Computed values

Within LDA, Ti2Se2STe [P3m1, No. 156] (at 4 gigapascals) is found to have a mean atomic volume of 19.6 Å^3/atom.

Within GGA-PBEsol, Mo2Fe2NiSi4 [P3m1, No. 156] is found to have a mean atomic volume of 13.6 Å^3/atom.

baddeleyite-type TaNO was studied in PET-OMat-S (machine-learned potential), where its mean atomic volume equals 10.9 Å^3/atom. Experimentally, it has a volume of 10.66 Å³/atom (diffraction).

Within PET-OMat-S (machine-learned potential), ScNbPb4 [I422] is found to have a mean atomic volume of 26.1 Å^3/atom.

Within GGA-PBEsol, YSc3GaN5 [Cm, No. 8] is found to have a mean atomic volume of 11.6 Å^3/atom.

zinc-blende SiSn was studied in MS2, where its mean atomic volume equals 27.1 Å^3/atom.

Within PET-OMat-S (machine-learned potential), Pt6GeSi2 [P-62m, No. 189] ((0001) plane strained biaxially by +1%) is found to have a mean atomic volume of 15.3 Å^3/atom.

Within rSCAN, TiMoN2 [Pmm2, No. 25] is found to have a mean atomic volume of 9.8 Å^3/atom.